CsNaS₂ (Imm2, no. 44) by PBEsol → volume 35 A^3/atom
In₅GaP₅As (P3m1, no. 156), +2% biaxial strain in the (11-20) plane by GFN1-xTB (tight binding) → volume 27 A^3/atom
In₂Ga₂AsP₂Sb (P2, no. 3), at 2 GPa by PBEsol+D3 → volume 25 A^3/atom
La₄N₂S₃ (C2/c, no. 15) by PET-OMAD-S (machine-learned potential) → volume 23 A^3/atom
GeSiC (Imm2, no. 44) by WC → volume 14 A^3/atom
TiCu₂Ga (P4/mmm, no. 123) by OFR2 → volume 13 A^3/atom
Ti₂AuB₂ (Cmmm, no. 65) by r2SCAN → volume 12 A^3/atom
VAuGa₂ (P4/mmm, no. 123) by PET-OMat-S (machine-learned potential) → volume 16 A^3/atom
CaC2-III (C2/m) by PBEsol → volume 16 A^3/atom; vs expt.: CaC2 (P-1): volume 16.32 Å³/atom (diffraction)
Cd₃ZnS₂Te₂ (P3m1, no. 156), at 6 GPa by r2SCAN → volume 26 A^3/atom
Sc2Zr2Ag (I4/mmm) by rev-vdW-DF2 → volume 22 A^3/atom
Ga₅P₂As₂Sb (R3m, no. 160), +1% biaxial strain in the (10-10) plane by PBEsol → volume 23 A^3/atom
rock-salt GaTe, -1% uniaxial strain along [111] by revTPSS → volume 25 A^3/atom; vs expt.: unstrained GaTe (C2/m): volume 29.94 Å³/atom (diffraction)
K₂Li₄AsSb (Pmm2, no. 25) by PBEsol+D3(BJ) → volume 23 A^3/atom
BaCF (C2/m, no. 12), -1.2% biaxial strain in the (001) plane by PBEsol → volume 21 A^3/atom
BaRuP (P4/nmm, no. 129) by MACE-MPA-0 (machine-learned potential) → volume 27 A^3/atom